crystal & symmetry & system & method & remark & result & measured \\
\hline
ordered CsBa1.5Sr1.5 & R3m, rhombohedral & uniaxially strained by +2% along [0001], zero transverse strain & PBE+D4 & - & calculated bandgap 0.00 eV & - \\
Al2AsBi & P3m1 & - & DFT (PBEsol) & - & formation energy per atom -0.10 eV per atom & - \\
SrMgHfZrO6 & Pmm2, orthorhombic & - & SevenNet-0+D3(BJ) (machine-learned potential) & without LO-TO splitting & highest Γ-point phonon frequency 809 cm⁻¹ & - \\
ordered Ga0.5Al0.5Sb & C2/m, monoclinic & - & r2SCAN meta-GGA & - & volume per atom 23.3 A^3/atom & - \\
h-BN & - & uniaxially strained by +3% along [11-20], zero transverse strain & GFN1-xTB (tight binding) & - & softest optical mode frequency at q = 0 (negative if unstable) 18.60 cm⁻¹ & - \\
ordered Si0.25Ge1.75Mo & Pm, monoclinic & - & PET-OMAD-S (machine-learned potential) & - & softest optical mode frequency at q = 0 (negative if unstable) 109.7 cm⁻¹ & - \\
GeSi7 & Cmm2 & - & Tersoff (force field) & - & softest optical mode frequency at q = 0 (negative if unstable) 129.0 cm⁻¹ & - \\
W3MoS6Se2 & P3m1, trigonal & ε_[11-20] = -1.5%, uniaxial & MACE-MPA-0+D3(BJ) (machine-learned potential) & - & volume per atom 18.3 A^3/atom & - \\
BC2N & Pmm2 & -1.5% biaxial strain in the (100) plane & DFT (PBE) & without LO-TO splitting & highest Γ-point phonon frequency 1259 cm⁻¹ & - \\
rock-salt GeC & Fm-3m & +1.5% biaxial strain in the (001) plane & DFT (PBEsol) & - & calculated bandgap 0.00 eV & - \\
Ba2NiSeO6 & Fm-3m & - & PBE+U & - & formation energy per atom -2.04 eV per atom & - \\
ZnInGaTe4 (zinc indium gallium telluride) & C2, monoclinic & (001)-plane biaxial strain: +3% & DFT (PBEsol) & - & calculated E_g (direct) 0.672 eV & - \\
Mg2SnGeO6 & R3, rhombohedral & - & DFT-LDA & doubtful: it includes the strain energy of another functional's geometry & formation energy per atom -2.49 eV per atom & - \\
Ta2CrN3 (tantalum chromium nitride) & P-6, hexagonal & - & DFT (PBE) & - & volume per atom 10.8 A^3/atom & - \\
Zn2SnGeO6 & R3, rhombohedral & - & SevenNet-0 (machine-learned potential) & - & volume per atom 10.8 A^3/atom & - \\
Ge4SSe2Te & Pm & - & rev-vdW-DF2 & doubtful: the k-points may have missed a band edge, or a crossing of bands & conduction-band effective mass 0.27 mₑ & - \\
ordered Cd0.25Zn0.75Te & P3m1, trigonal & (0001)-plane biaxial strain: -2.4% & CHGNet 0.3.0 (machine-learned potential) & - & E(ε) − E(0) 4.434 meV atom⁻¹; mean biaxial stress (tension positive) -1.026 GPa & - \\
LaTaO4 (lanthanum tantalum oxide) & P2/c, monoclinic & - & DFT (PBE) & - & minimum distance from Ta to its nearest neighbors 1.886 Å; longest Ta–neighbour distance in the first coordination sphere 2.223 Å & - \\
ordered AlSe0.5S0.5 & R3m, rhombohedral & - & PBE+D3(BJ) & - & conduction-band effective mass 0.47 mₑ & - \\
MgTiS3 (magnesium titanium sulfide) & Cm, monoclinic & - & r2SCAN+rVV10 & doubtful: the gap is so narrow that the bands may be inverted & conduction-band effective mass 0.59 mₑ & - \\
Ti2NbW3Al10 intermetallic & P4mm, tetragonal & (110)-plane biaxial strain: +1.5% & PET-OMAD-S (machine-learned potential) & - & E(ε) − E(0) 6.742 meV atom⁻¹; mean biaxial stress (tension positive) 4.628 GPa & - \\
scheelite NaReO4 & - & - & r2SCAN meta-GGA & - & calculated bandgap 4.07 eV & - \\
Cu3TaS4 (copper tantalum sulfide) & P-43m, cubic & in the unit cell of Cu3TaSe4 & PBE0 & - & calculated bandgap 3.75 eV & unstrained Cu3TaS4 (P-43m): band gap 2.75 eV (powder, optical measurement) \\
Fe2PtNi9 intermetallic & P4/mmm, tetragonal & ε_[100] = +2%, uniaxial & DFT (PBE) & - & net magnetic moment μ 0.97 μB/atom & - \\
WMoSi4 & Cmmm & +3% biaxial strain in the (100) plane & PET-OMAD-S (machine-learned potential) & without LO-TO splitting & highest Γ-point phonon frequency 384 cm⁻¹ & - \\
BAs & Fmm2, orthorhombic & - & rev-vdW-DF2 & doubtful & b lattice parameter 7.572 Å & - \\
HfZrTi2Se8 & P3m1 & +1% biaxial strain in the (0001) plane & r2SCAN+D3(BJ) & - & out-of-plane strain ε_⊥ for the (0001) orientation -0.522 % & - \\
Zn2Cd3Sn3O8 & C2 & - & DFT (PBEsol) & - & volume per atom 14.9 A^3/atom & - \\
B2 PdLi & - & (001)-plane biaxial strain: +1% & r2SCAN meta-GGA & without LO-TO splitting & highest Γ-point phonon frequency 384 cm⁻¹ & - \\
Al4C2Ge & R3m & - & rev-vdW-DF2 & - & formation energy per atom 0.08 eV per atom & - \\
Mo4S4SeTe3 & P3m1, trigonal & (0001)-plane biaxial strain: +0.5% & rev-vdW-DF2 & - & E(ε) − E(0) 0.629 meV atom⁻¹; mean biaxial stress (tension positive) 1.075 GPa & - \\
cubic perovskite BaTiO3 & - & 4 GPa, relaxed from I4/mcm & r2SCAN meta-GGA & - & K_0 199 GPa & BaTiO3 (cubic perovskite, Pm-3m) at ambient pressure: bulk modulus 200 GPa \\